Calculated properties

CeNiC2 [Amm2] by r2SCANh => bulk elastic modulus 139 GPa
ZrSi₂ [Cmcm] by BLYP => length of lattice vector a 3.756 Å, b-axis lattice constant 15.310 Å, unit-cell edge length c 3.710 Å [experiment: a = 3.698, b = 14.761, c = 3.665 Å (X-ray powder diffraction, on the paper's own axes)]
MnIrSn [F-43m] by HSEsol => length of lattice vector a 6.115 Å [experiment: a = 6.182 Å (diffraction)]
rhombohedral B₄C by HSE => formation energy -0.03 eV atom⁻¹ [experiment: formation enthalpy -71.58 kJ/mol (298 K)]
HfRh3 [Pm-3m] by revPBE+D3 => volume 14.7 Å3/atom [experiment: volume 14.96 Å³/atom (diffraction)]
ZnSO4·7H2O [P212121] by rev-vdW-DF2 => volume 8.8 Å3/atom
Cu [Fm-3m] by r2SCAN+D3 => length of lattice vector a 3.548 Å [experiment: a = 3.615 Å (fcc, precise measurement)]
hcp Er by vdW-DF3-opt2 => volume 29.5 Å3/atom [experiment: volume 30.64 Å³/atom (diffraction)]
Mn₃Ta₂O₈ [I4₁/a] by r2SCANh => formation energy -2.65 eV atom⁻¹
chalcopyrite CuInSe2 [I-42d] by B3LYP => polycrystalline shear modulus G 23.4 GPa, Young's modulus of a randomly oriented polycrystal 60.5 GPa, Poisson coefficient ν in the isotropic approximation 0.296, elastic constant C11 67.7 GPa, elastic constant C12 39.2 GPa, elastic constant C13 40.1 GPa [experiment: shear modulus 21.81 GPa (polycrystal, 295 K, from pulse-echo speeds of sound), Young's modulus 68.8 GPa (chalcopyrite, ultrasound), Poisson's ratio 0.35 (polycrystal, 295 K, from pulse-echo speeds of sound)]
GdRh [Pm-3m] by optB88-vdW => net magnetic moment μ 3.50 μB/atom [experiment: GdRh (phase not stated): saturation moment per atom 3.3 μB (4.2 K)]
LiYbW₂O₈ [P2/c] by r2SCAN+rVV10 => cohesive energy 6.31 eV atom⁻¹
aragonite CaCO3 [Pnma] by revPBE+D3 => length of lattice vector a 5.740 Å, b-axis lattice constant 4.997 Å, unit-cell edge length c 7.971 Å [experiment: a = 5.742, b = 4.961, c = 7.97 Å (diffraction, on the paper's own axes)]
monoclinic Ga₂O₃ by B3LYP => bulk elastic modulus 172 GPa [experiment: bulk modulus 202 GPa (β)]
NH₆AsO₄ [I4̄2d] by HSEsol => theoretical min. direct gap 6.55 eV
antifluorite Mg2Sn [Fm-3m] by r2SCANh => polycrystalline shear modulus G 37.0 GPa, Young's modulus of a randomly oriented polycrystal 88.2 GPa, Poisson coefficient ν in the isotropic approximation 0.192, elastic constant C11 91.2 GPa, elastic constant C12 26.0 GPa, elastic constant C13 26.0 GPa [experiment: shear modulus 34.2 GPa (single crystal, isotropic average of measured single-crystal elastic constants), C11 82.4 GPa (sound velocities), C12 20.8 GPa (300 K)]
NdB6 [Pm-3m] by optB88-vdW => length of lattice vector a 4.133 Å [experiment: a = 4.1 Å (D2_1 (CaB6 type))]
AlTi4N3 [P63/mmc] by r2SCAN+D4 (remark: the same as without the splitting, since it is a metal in r²SCAN+D4) => maximum Gamma-point phonon wavenumber with the LO-TO correction 620 cm^-1
α-InCl [P213] by GGA-PBEsol => volume 27.4 Å3/atom [experiment: volume 29.56 Å³/atom (diffraction)]
Pd3Si [Pnma] by GGA-PBEsol => volume 14.2 Å3/atom
cubic Laves phase HoPt₂ by vdW-DF3-opt2 => formation energy -1.13 eV atom⁻¹
vysotskite (PdS) [P42/m] by rev-vdW-DF2 => volume 17.4 Å3/atom [experiment: volume 17.08 Å³/atom (diffraction)]
gamma'-Bi₂MoO₆ by BLYP (remark: it relaxed far from the starting structure) => volume 17.3 Å3/atom [experiment: Bi2MoO6 (Pca21): volume 13.62 Å³/atom (diffraction)]
γ-Ag₂WO₄ [Fd3̄m] by HSE06+D3 (remark: D3 may have made this false) => formation energy -1.19 eV atom⁻¹ [experiment: Ag2WO4 (phase not stated): formation enthalpy -221.2 kcal/mol (298 K)]
Sr₂ZnSn₂OS₆ [P4̄2₁m] by optB88-vdW => length of lattice vector a 9.710 Å, unit-cell edge length c 6.361 Å [experiment: a = 9.664, c = 6.33 Å (tetragonal)]
Bi₂Fe₄O₉ [Pbam] by revPBE+D3 (remark: D3 may have made this false) => volume 13.6 Å3/atom [experiment: volume 13.43 Å³/atom (diffraction)]
chalcopyrite AgGaS₂ [I4̄2d] by B3LYP => formation energy -0.67 eV atom⁻¹ [experiment: formation enthalpy -302.8 kJ/mol (298 K, EMF)]
KEuGeS₄ [P2₁] by GGA-PBEsol => volume 25.3 Å3/atom [experiment: volume 25.33 Å³/atom (167 K, diffraction)]
corundum-type V₂O₃ [R3̄c] by PBE+U (remark: in the listed cell's axes, as a mean over any domains of the calculated C2/c structure) => elastic constant C11 312 GPa, elastic constant C12 133 GPa, elastic constant C13 144 GPa, elastic constant C33 309 GPa, elastic constant C44 89.6 GPa, elastic constant C66 89.2 GPa [experiment: C11 216 GPa (trigonal, single crystal, 293 K, ultrasonic), C12 71.5 GPa (high-temperature metallic phase, 298 K), C13 148 GPa (trigonal, single crystal, 293 K, ultrasonic), C33 336 GPa (high-temperature metallic phase, 273 K), C44 80 GPa (high-temperature metallic phase, 273 K)]
Ba₂GaSe₄ [P2₁/c] by r2SCAN0 => theoretical min. direct gap 2.89 eV [experiment: band gap 1.63 eV (UV/vis/NIR diffuse reflectance)]
YGG (Y₃Ga₅O₁₂), using the r²SCAN-relaxed structure by r2SCANh => theoretical energy band gap 5.15 eV [experiment: band gap 6.6 eV (garnet, 298 K)]
Ba2HgS5 [Pnma] by LDA => length of lattice vector a 11.964 Å, b-axis lattice constant 8.407 Å, unit-cell edge length c 8.150 Å [experiment: a = 12.19, b = 8.677, c = 8.371 Å (293 K, diffraction, on the paper's own axes)]